According to r²SCAN, Reuss's bound at 300 K, Ca3MoO6 (space group P2_1/c, monoclinic) has a Reuss bulk modulus KR at 300 K (r2SCAN) of 123.4 GPa.

According to r²SCAN, Reuss's bound at 300 K, LaTi4S8 (space group R-3m) has a Reuss bulk modulus KR at 300 K (r2SCAN) of 56.1 GPa.

At the r²SCAN, Reuss's bound at 300 K level, Cu2NiSnO4 (space group P2/m, monoclinic) shows a Reuss bulk modulus KR at 300 K (r2SCAN) of 133.9 GPa.

According to r²SCAN+rVV10, Reuss's bound at 300 K, ordered Cd0.2Zn0.8Se (space group I-4, tetragonal) has a Reuss bulk modulus KR at 300 K (r2SCAN) of 63.1 GPa.

According to r²SCAN, Reuss's bound at 300 K, Zr6GaC4 (space group Cmcm, orthorhombic) has a Reuss bulk modulus KR at 300 K (r2SCAN) of 170.0 GPa.

According to r²SCAN, Reuss's bound at 300 K, NaGe2N3 (space group Cmc2_1, orthorhombic) has a Reuss bulk modulus KR at 300 K (r2SCAN) of 147.0 GPa.

According to r²SCAN, Reuss's bound at 300 K, stannite-type Cu2HgSiTe4 has a Reuss bulk modulus KR at 300 K (r2SCAN) of 51.2 GPa.

At the r²SCAN, Reuss's bound at 300 K level, CaRuRhSi2 (space group I-4m2, tetragonal) shows a Reuss bulk modulus KR at 300 K (r2SCAN) of 118.4 GPa.

According to r²SCAN, Reuss's bound at 300 K, Ba3Zr2O7 (space group I4/mmm) has a Reuss bulk modulus KR at 300 K (r2SCAN) of 124.2 GPa.

In the lab, FeCo (Pm-3m) shows a bulk modulus of 188 GPa (300 K). According to r²SCAN, Reuss's bound at 300 K, B2 FeCo (space group Pm-3m) has a Reuss bulk modulus KR at 300 K (r2SCAN) of 193.0 GPa.

At the r²SCAN, Reuss's bound at 300 K level, antiperovskite La3AlN shows a Reuss bulk modulus KR at 300 K (r2SCAN) of 67.2 GPa.

At the r²SCAN, Reuss's bound at 300 K level, SrV2O5 (space group Pmmn) shows a Reuss bulk modulus KR at 300 K (r2SCAN) of 56.8 GPa.

At the r²SCAN, Reuss's bound at 300 K level, Ca2PrSi4 (space group Immm) shows a Reuss bulk modulus KR at 300 K (r2SCAN) of 65.2 GPa.

According to r²SCAN, Reuss's bound at 300 K, ZnSnAsP (space group I2_12_12_1, orthorhombic) has a Reuss bulk modulus KR at 300 K (r2SCAN) of 65.8 GPa.

At the r²SCAN, Reuss's bound at 300 K level, MgNiP (space group Pnma) shows a Reuss bulk modulus KR at 300 K (r2SCAN) of 119.1 GPa.

According to r²SCAN, Reuss's bound at 300 K, pyrochlore La2Hf2O7 (space group Fd-3m) has a Reuss bulk modulus KR at 300 K (r2SCAN) of 168.9 GPa.

At the r²SCAN+rVV10, Reuss's bound at 300 K level, Cs2NaVO4 (space group P2_1/m, monoclinic) shows a Reuss bulk modulus KR at 300 K (r2SCAN) of 35.6 GPa.

At the r²SCAN, Reuss's bound at 300 K level, Rh3CdB (space group Pm-3m, cubic) shows a Reuss bulk modulus KR at 300 K (r2SCAN) of 192.2 GPa.

According to r²SCAN, Reuss's bound at 300 K, Sc2HgN (space group Cmcm) has a Reuss bulk modulus KR at 300 K (r2SCAN) of 108.7 GPa.